Calculated properties

1. scheelite-type BaMoO4 (I41/a), +1.5% biaxial strain in the (001) plane, other dimensions held: r²SCAN ε_s 10; vs experimental value: unstrained BaMoO4 (I41/a): static permittivity = 8.6 (polycrystal, microwave dielectric measurement)
2. BaAl2Po4 (I422): DD-r²SCANH calculated E_g 1.9 eV